Calculated properties

Hf₂ZrN (space group No. 65) by HSE → calculated electronic band gap 0.00 eV
Zn₄S₃O (space group No. 186) by HSE → calculated electronic band gap 2.65 eV
Y₂AgGe (space group No. 38), on the lattice of Y2AgSi by HSE03 → calculated electronic band gap 0.00 eV
TaNbZnNi (space group No. 99) by OFR2 → calculated electronic band gap 0.00 eV
MoCu₂ (space group No. 166) by HSE → calculated electronic band gap 0.00 eV
MoCl₃ (space group No. 167) by mTASK → calculated electronic band gap 2.13 eV
CaCdPH (space group No. 186) by GW (G0W0@HSE06) → calculated electronic band gap 2.44 eV
Cs₂Bi₂O₅ (space group No. 1), -0.75% uniaxial strain along [100] by evGW0@r2SCAN → calculated electronic band gap 3.22 eV
bismuthinite (Bi2S3) (space group Pnma), +1.5% biaxial strain in the (100) plane, other dimensions held by GW (G0W0@r2SCAN) → calculated electronic band gap 1.92 eV [observed: unstrained Bi2S3 (Pnma): band gap 1.3 eV (direct)]
Ni2AuAl (space group P4/mmm), on the lattice of Ni2AuGa by rSCAN → calculated electronic band gap 0.00 eV
Sc₂PdAl₃ (space group No. 166) by r²SCAN → calculated electronic band gap 0.00 eV
MnGaGe (space group No. 129), -3.6% biaxial strain in the (100) plane, other dimensions held by HISS → calculated electronic band gap 0.00 eV
NiPt5Fe2 (space group I4/mmm), -3.6% biaxial strain in the (001) plane by PBEsol+SOC → calculated electronic band gap 0.00 eV
NbCdBr₄ (space group No. 12), on the lattice of NbCdI4 by rVV10 → calculated electronic band gap 0.00 eV
Ag₄S₃O₃ (space group No. 1), -2% biaxial strain in the (100) plane by r2SCANh (remark: doubtful) → calculated electronic band gap 0.85 eV
Ta2Pb (space group I4/mmm), -2.4% biaxial strain in the (110) plane by HSE → calculated electronic band gap 0.00 eV
rock-salt RbH by HSE → calculated electronic band gap 3.93 eV [observed: band gap 4.91 eV (powder, optical transmission)]
stannite Cu2ZnGeS4 (space group I-42m) by r2SCAN50 → calculated electronic band gap 4.75 eV [observed: band gap 2.25 eV (stannite, 300 K, direct)]
SrAuGa₂Sn (space group No. 44) by LDA → calculated electronic band gap 0.00 eV
K3Na6AsP2 (space group Immm) by HSEsol → calculated electronic band gap 1.49 eV
Zr3Cu4Si2 (space group P-62m) by HSE → calculated electronic band gap 0.00 eV
In₅PAs₄ (space group No. 160) by HSE → calculated electronic band gap 0.52 eV
Hf₄CuZn (space group No. 123) by r2SCAN+SOC → calculated electronic band gap 0.00 eV
RuNiRh (space group No. 107) by optB88-vdW → calculated electronic band gap 0.00 eV
Ga₃AlN₄ (space group No. 38), +3% uniaxial strain along [001], other dimensions held by SCAN → calculated electronic band gap 2.32 eV [observed: Al0.25Ga0.75N (alloy): optical gap 4.2 eV (film, nanostructure, 10 K, approximate absorption edge, waveguide layer in GaN quantum dot heterostructure, photoluminescence excitation)]
Pb2Ti3O8 (space group C2/m), +1.5% biaxial strain in the (010) plane by r²SCAN → calculated electronic band gap 2.08 eV
Ca2TlIO6 (space group R3) by HSE → calculated electronic band gap 3.70 eV
MgZnO₂ (space group No. 156), 3 + 3 superlattice by r²SCAN → calculated electronic band gap 1.93 eV [observed: Mg0.5Zn0.5O (alloy): band gap 4.5 eV (film)]
SrMg₂N₂ (space group No. 164) by r²SCAN → calculated electronic band gap 2.42 eV
Al4GaNAs4 (space group I-4) by HSE → calculated electronic band gap 1.93 eV
Mg₂Ge₄TeS₂Se₃ (space group No. 8) by GW (G0W0@r2SCAN) → calculated electronic band gap 0.72 eV
YZn₂AlGa (space group No. 22) by HSE → calculated electronic band gap 0.00 eV